| Crystal | Symmetry | Case | expt. | Functional | Remark | Result |
|---|---|---|---|---|---|---|
| ordered AlP<sub>0.5</sub>As<sub>0.5</sub> | #160 | (11-20) slab, 5.9-Å-thick slab | - | PBEsol | - | mean nearest-neighbor separation 2.369 angstrom; slab thickness d between the centres of the outermost atoms 4.492 angstrom; minimum atomic pair distance r<sub>min</sub> 2.323 angstrom |
| LaY<sub>2</sub>LuO<sub>6</sub> | #156 | neutral O vacancy (VO) (next to 3 La, 6 O and 3 Y), 30-atom supercell, referenced to the pure elements | - | r2SCAN | - | energy of formation 6.77 eV |
| ordered WSe<sub>0.5</sub>Te<sub>1.5</sub> | #6 | Nb atom occupying a W lattice site (NbW) (site 2 of 4), x_Nb = 12.5% | - | PBE+D3(BJ) | - | DOS near E<sub>F</sub> (about ±0.4 eV) 0.326 states/eV per atom |
| PdSe2 | Pa-3 | - | - | PET-OMAD-S (machine-learned potential) | - | ΔE<sub>f</sub> -0.30 eV/atom |
| ordered Hf<sub>0.5</sub>Zr<sub>0.5</sub>SiO<sub>4</sub> | #6 | - | - | PBE | - | ΔE<sub>f</sub> -2.93 eV/atom |
| ordered Na<sub>0.25</sub>Li<sub>0.75</sub>AlO<sub>2</sub> | #5 | - | - | PBEsol | - | hole eff. mass (directional harmonic avg.) 2.661 m_e; Voigt–Reuss–Hill shear modulus 45.28 GPa; Young's modulus (Voigt–Reuss–Hill average) 116.5 GPa; highest Γ-point phonon frequency of the simulation cell 853.9 cm⁻¹; energy relative to the composition-weighted average of LiAlO<sub>2</sub> and NaAlO<sub>2</sub> in their P41212 forms 21.36 meV per atom; Hill-averaged Poisson ratio 0.286 |
| Bi3Sb3SeS2Te6 | - | sheet | - | HSE06@PBE | doubtful | IP 5.02 eV |
| CoNiSi2 | Pmm2 | neutral Ni vacancy, 32-atom cell | - | PBEsol | - | mean outward relaxation of the nearest neighbours around the defect -0.039 angstrom; largest atomic shift in the host crystal 0.051 angstrom |
| Cs<sub>2</sub>SnBrClI<sub>4</sub> | #107 | - | - | PBEsol | - | highest Γ-point phonon frequency of the simulation cell 255.9 cm⁻¹; energy relative to the composition-weighted average of Cs<sub>2</sub>SnBr<sub>2</sub>I<sub>4</sub> and Cs<sub>2</sub>SnCl<sub>2</sub>I<sub>4</sub> in their I4/mmm forms -0.048 meV per atom |
| layered perovskite KLaTiO<sub>4</sub> | - | (100) slab, 3.8-Å-thick slab | - | r2SCAN+rVV10 | - | IP 5.57 eV |
| cubic BAs | F-43m | (110) surface, 6.8 Å film | - | PBE | doubtful: it includes the strain energy of another functional's geometry | specific surface energy 1.47 J/m^2 |
| monoclinic gallium telluride | #12 | two-dimensional structure, 1 monolayer | - | PBE+D4 | doubtful: the k-mesh, or the interpolation on it, may be too coarse | electron affinity χ 3.21 eV |
| In<sub>5</sub>NP<sub>3</sub>As | #44 | (010) slab, 8.2-Å-thick slab | - | PBEsol | - | electron affinity χ 4.59 eV |
| rock-salt manganese(II) oxide | #225 | (001) slab, 4.3-Å-thick slab | - | PBEsol | not the ground state | magnetic moment 2.38 Bohr magnetons per atom |
| rhombohedral bismuth triiodide | - | two-dimensional structure, 1 monolayer | BiI3 (R-3): ionisation energy = 6.3 eV (film, ultraviolet photoelectron spectroscopy) | LDA | - | IP 6.59 eV |
| KInTe<sub>2</sub> | #140 | - | - | PBEsol | - | ΔE<sub>f</sub> -0.68 eV/atom |
| YVSi2 | Pmc21 | (010) surface, 10.8 Å film | - | PBEsol | doubtful: it includes the strain energy of another functional's geometry | specific surface energy 1.61 J/m^2 |
| ordered W<sub>0.5</sub>Mo<sub>0.5</sub>N | #194 | C atom occupying a N lattice site (CN), sublattice concentration 1/16 | - | PBE | - | substitution energy E<sub>sub</sub> -0.08 eV |
| nickel oxide | #166 | Fe atom occupying a Ni lattice site (FeNi), sublattice concentration 1/14 | - | PBEsol | - | lattice constant a 2.924 angstrom; unit-cell edge length c 7.140 angstrom; avg. dopant–NN distance (6 neighbors) 2.077 angstrom; ΔV<sub>atom</sub>/V<sub>atom</sub> 0.742 % |
| MoSeTe | #187 | Nb atom occupying a Mo lattice site (NbMo) (next to 6 Se), sublattice concentration 1/8 | - | LDA | doubtful: it includes the strain energy of another functional's geometry | substitution energy E<sub>sub</sub> -0.79 eV |
| Cd3ZnS4 | Amm2 | - | - | PBEsol | - | calculated VBM–CBM gap 1.11 eV |
| calcium hydride | #225 | (110) slab, 5.7-Å-thick slab | - | PBEsol | - | electron affinity χ 1.84 eV |
| Ti<sub>3</sub>Pt<sub>3</sub>GeSi<sub>2</sub> | #189 | - | - | PET-OMat-S (machine-learned potential) | - | ΔE<sub>f</sub> -0.87 eV/atom |
| TiAu<sub>4</sub> | #87 | (001) slab, 7.9-Å-thick slab | - | r2SCAN | - | DOS near E<sub>F</sub> (about ±0.2 eV) 0.575 states/eV per atom |
| TiSn<sub>2</sub>S<sub>6</sub> | #12 | two-dimensional structure, 1 monolayer | - | PBE+D3(BJ) | - | IP 6.37 eV |
| SrB<sub>4</sub>S<sub>7</sub> | #31 | Ba atom occupying a Sr lattice site (BaSr), sublattice concentration 1/4 | - | PBEsol | - | lattice constant a 13.11 angstrom; b-axis lattice constant 5.476 angstrom; unit-cell edge length c 5.278 angstrom; avg. dopant–NN distance (12 neighbors) 3.282 angstrom; ΔV<sub>atom</sub>/V<sub>atom</sub> 0.927 % |
| TiSn3S8 | R-3m | neutral Ti interstitial, 24-atom cell | - | PBE | - | largest atomic shift in the host crystal 0.559 angstrom |
| ordered W<sub>0.25</sub>Mo<sub>0.75</sub>Te<sub>2</sub> | #187 | neutral W on the Mo site (WMo) (site 2 of 2), 36-atom supercell, referenced to the pure elements | - | r2SCAN | doubtful: it includes the strain energy of another functional's geometry | energy of formation 0.65 eV |
| TiBi<sub>2</sub>AlO<sub>6</sub> | #148 | - | - | r2SCAN | - | DOS near E<sub>F</sub> (about ±0.2 eV) 0.301 states/eV per atom |
| HfNbS<sub>4</sub> | #10 | - | - | rev-vdW-DF2 | without LO-TO splitting | highest phonon wavenumber at q = 0 (without LO–TO splitting) 350 cm⁻¹ |
| ordered In<sub>0.5</sub>Ga<sub>0.5</sub>Se | - | two-dimensional structure | - | PBE+D3(BJ) | - | IP 5.91 eV |
| ordered AlP<sub>0.25</sub>As<sub>0.75</sub> | #121 | - | - | PBEsol | - | ΔE<sub>f</sub> -0.47 eV/atom |